Pb4Cd2Se3S3 (space group C2) | hybrid DFT (HSE06) | calculated VBM–CBM gap: 1.00 eV
TiSiC2 (space group R3m), biaxial ε∥ = +2%, (0001) plane | DFT (r2SCAN) (remark: without LO-TO splitting) | maximum zone-center phonon frequency (no LO-TO splitting): 812 cm-1
Cd4AsPAt2 (space group I-4) | DFT (r2SCAN) | formation energy from the elements: -0.44 eV atom⁻¹
NbTi2C2Si (space group P-6m2) | DFT (r2SCAN) | formation energy from the elements: -0.87 eV atom⁻¹
ordered InP0.25Sb0.75 (space group R3m), -4.5% biaxial strain in (0001), no Poisson relaxation | DFT (PBEsol) (remark: without LO-TO splitting) | maximum zone-center phonon frequency (no LO-TO splitting): 320 cm-1
V2GaN (space group R-3m) | r²SCAN+D3(BJ)-ATM | cell volume per atom: 11.6 Å^3/atom
HgAg2GeTe4 (space group I-4) | DFT (r2SCAN) (remark: without LO-TO splitting) | maximum zone-center phonon frequency (no LO-TO splitting): 208 cm-1
Cu2YCaGe2 (space group P-3m1) | hybrid DFT (HSE06) | elastic stiffness c33: 74.44 GPa | elastic stiffness c44: 44.52 GPa | νH: 0.229 | polycrystalline longitudinal sound velocity: 4.827 km s⁻¹ | transverse elastic wave velocity in the polycrystal: 2.863 km s⁻¹ | Debye temperature from elastic wave velocities: 348.9 K
CaEuPdPtGe6 (space group Amm2) | DFT (PBEsol) | calculated density: 7.884 g/cm³ | average nearest-neighbour interatomic distance: 2.608 Å | lattice constant a: 6.242 Å | length of lattice vector b: 6.268 Å | c lattice constant: 10.01 Å | mean nearest-neighbour (NN) distance of europium for a coordination number of 17: 3.361 Å
SnCSi (space group Imm2), -1.2% biaxial strain in the (001) plane | hybrid DFT (HSE06) | cell volume per atom: 16.8 Å^3/atom
NiMgO2 (space group I4_1/amd), biaxial ε∥ = +2%, (001) plane | AM05+SOC (remark: not the ground state) | DOS near EF (about ±0.2 eV): 0.472 states/eV per atom | maximum atom-resolved spin moment: 1.256 μB | largest single-atom μ_orb (magnitude): 0.136 μB
Al3P2As (space group I-4m2), biaxial ε∥ = +1.5%, (001) plane | GFN1-xTB (tight binding) | cell volume per atom: 21.7 Å^3/atom
WSnO4 (space group Pnna), +1.5% biaxial strain in the (001) plane | hybrid DFT (HSE06) (remark: without LO-TO splitting) | maximum zone-center phonon frequency (no LO-TO splitting): 999 cm-1 [experiment: unstrained WSnO4 (Pnna): highest zone-centre phonon 778 cm⁻¹ (powder, micro-Raman spectroscopy)]
RhAlI6 (space group C2) | DD-RSH-CAM | calculated lowest direct bandgap: 2.949 eV
AlNiTa (space group P-6m2) | OFR2 | DOS near EF (about ±0.2 eV): 0.803 states/eV per atom | mean Fermi speed: 2.291 10⁵ m/s
Pd2PtMg3 (space group P4/mmm) | DFT (r2SCAN) | resistivity ρ at 300 K: 3.1 micro-ohm cm
V4Pt (space group R-3m) | DFT (PBEsol) | elastic stiffness c33: 360.4 GPa | elastic stiffness c44: 107.0 GPa | νH: 0.327 | polycrystalline longitudinal sound velocity: 5.895 km s⁻¹ | transverse elastic wave velocity in the polycrystal: 2.988 km s⁻¹ | Debye temperature from elastic wave velocities: 421.8 K
HgGa2S2Se2 (space group C2), +4.5% shear strain between [100] and [010] | DFT (r2SCAN) | average nearest-neighbour interatomic distance: 2.366 Å | shortest Se–X distance (X in the first shell): 2.398 Å | distance from selenium to the furthest atom in its first coordination sphere: 2.668 Å
Si3CSn2 (space group Imm2) | DFT (PBEsol) | incompressibility: 85 GPa
BeHg5Se4Te2 (space group P3m1) | DFT (PBEsol) | lowest zone-center optical phonon frequency (negative if imaginary): 14.12 cm-1
Ti3WAl2 (space group P-3m1) | DFT (r2SCAN) | DOS near EF (about ±0.2 eV): 0.368 states/eV per atom
CaB2S4 (space group Cccm) | DFT (PBEsol) | lowest zone-center optical phonon frequency (negative if imaginary): 89.99 cm-1 | direction-averaged optical dielectric constant: 5.584 | mean phonon thermal conductivity κph at a temperature of 300 K: 8.349 W m-1 K-1 | lattice thermal conductivity (κxx + κyy + κzz)/3 at 300 K with one isotope per element: 8.626 W m-1 K-1 | direction-averaged n(0): 2.363
BaMg2O3 (space group Immm), at 8 GPa | GW (G0W0 from r²SCAN) | calculated lowest direct bandgap: 5.543 eV
BaCsCO3F (space group P-6m2) | PBE0 | calculated lowest direct bandgap: 6.665 eV